Simulation summary

We ran SCAN+rVV10 on LaAg₂Ga₂ [#139] and found that its volume is 21 Å³/atom.
We ran DFT-r2SCAN on Ru₈Si [#139] (-2.4% uniaxial strain along [110]) and found that its volume is 13 Å³/atom.
We ran AM05 on Al₂S₃ [#44] and found that its volume is 22 Å³/atom.
When ordered Ga₂.₅Al₀.₅BN₄ [#156] is calculated with DFT-r2SCAN, the volume is 10 Å³/atom.
We ran DFT-HSE06 on Ca2MgAsN [P4/mmm] and found that its volume is 19 Å³/atom.
When Te2BiAsCl2 [Cm] is calculated with rVV10, the volume is 31 Å³/atom.
We ran DFT-PBEsol on Ni₅GeAs [#123] and found that its volume is 12 Å³/atom.
We ran PET-OMat-S (machine-learned potential) on La₄MgIn₃ [#166] and found that its volume is 31 Å³/atom.
We ran SevenNet-0+D3(BJ) (machine-learned potential) on Sn₂SeSO₁₀ [#5] (at 6 GPa) and found that its volume is 13 Å³/atom.
When C₃H₉ISn [#11] (at 1.5 GPa) is calculated with HSE06+D3(BJ), the volume is 11 Å³/atom.
We ran MACE-MPA-0 (machine-learned potential) on orthorhombic tridymite (SiO₂) [#20] (+1.6% biaxial strain in the (010) plane) and found that its volume is 16 Å³/atom. When unstrained SiO2 (C2221) is measured, the volume is 15.08 Å³/atom (diffraction).
When ordered Mg₀.₆Hg₀.₂Zn₀.₂S [#160] is calculated with DFT-r2SCAN, the volume is 23 Å³/atom.